First-principles data

Q: What does PET-MAD-S 1.6 (machine-learned potential) give for a sheet of NbSe2 (+1.2% biaxial strain in its plane) (remark: without LO-TO splitting)?
A: The top optical phonon is 273 cm⁻¹.

Task: estimate the DFT-LDA result for trigonal Ti2Te3 (space group P-31c) (uniaxial strain ∥ [0001]: +1.6%).
Answer: density of states within about 0.4 eV of the Fermi level 0.859 states/eV per atom

Task: estimate the PBE+D3(BJ) result for trigonal ordered W0.5Mo0.5Se2 (space group P-3m1) (uniaxial strain ∥ [11-20]: -1.5%).
Answer: lattice constant a 3.274 Å, lattice constant c 25.58 Å, density 8.408 g/cm³, mean distance to the nearest neighbour 2.525 Å, shortest distance from W to its first shell of neighbours 2.529 Å and longest distance from W to its first shell of neighbours 2.540 Å

Task: estimate the DFT (PBE) result for monoclinic Ag2H2OTe (space group Pm).
Answer: volume 18.6 Å³ per atom

Task: estimate the DFT-LDA result for orthorhombic BaPbZr2O6 (space group Pmm2) (under biaxial strain of +3% in the (001) plane, other dimensions fixed).
Answer: mean electron mass 0.72 electron masses

Q: What does DFT (PBEsol) give for monoclinic ordered Ge0.75Si0.25O2 (space group C2/m) (uniaxial strain ∥ [100]: -2.4%)?
A: The energy relative to the unstrained cell is 3.446 meV/atom and the uniaxial stress, positive in tension is -5.101 GPa.

Q: What does r2SCAN meta-GGA give for cubic PtPdSi (space group F-43m)?
A: The density of states within about 0.4 eV of the Fermi level is 0.396 states/eV per atom.

Task: estimate the SevenNet-l3i5 (machine-learned potential) result for Ni (space group Im-3m).
Answer: volume 10.9 Å³ per atom
In the lab, Ni (Fm-3m) shows a volume of 10.94 Å³/atom (293 K, diffraction).